DFT results

When Al2 Ga2 In1 Sb5 (No. 119) is calculated with PBEsol, the elastic constant C33 is 76.09 GPa, the elastic constant C44 is 34.95 GPa, the Poisson's ratio (Hill average) is 0.269, the Vickers hardness (empirical estimate) is 4.172 GPa, the longitudinal speed of sound in a polycrystal is 4.152 km/s and the transverse speed of sound in a polycrystal is 2.335 km/s.
When unstrained CuV2O6 (triclinic, P-1) is measured, the ordered moment is 0.7 μB (for Cu, 0 K, powder neutron diffraction with NMR extrapolation). We ran PBEsol on copper(II) metavanadate (No. 2) (-1% axial strain in the [001] direction) and found that its largest spin moment on one atom is 0.560 μB, its energy relative to the unstrained cell is 0.222 meV/atom and its uniaxial stress, positive in tension is -0.550 GPa.
When Ge1 In1 Sb1 (No. 8) (in the InGeBi lattice) is calculated with optB88-vdW, the theoretical band gap is 0.00 eV.
When Cu1 Mg1 Pt1 Ti1 (No. 119) (in the MgTiIrPt lattice) is calculated with r2SCAN, the density of states within about 0.2 eV of the Fermi level is 0.659 states/eV per atom, the mean Fermi velocity is 3.235 10⁵ m/s, the Drude plasma energy (mean over directions) is 3.792 eV, the Drude plasma energy (in the basal plane) is 4.032 eV, the Drude plasma energy (along c) is 3.261 eV and the resistivity times mean free path, ρλ (mean over directions) is 12.90 10⁻¹⁶ Ω m².
When Al2 La1 Mg1 Pt2 (No. 164) is calculated with PBEsol, the bulk modulus is 103 GPa.
When As7 B4 Ga3 (No. 160) is calculated with r2SCAN, the lattice constant a is 3.647 Å, the lattice constant c is 63.52 Å, the density is 5.290 g/cm³ and the mean distance to the nearest neighbour is 2.164 Å.
We ran r2SCAN on Br3 Cs1 F6 Rb2 (No. 12) and found that its theoretical band gap is 3.51 eV.
When Cd2 In1 Li1 Se1 Te3 (No. 8) is calculated with PET-MAD-S 1.6+D3(BJ) (machine-learned potential), the energy of formation is -0.72 eV/atom.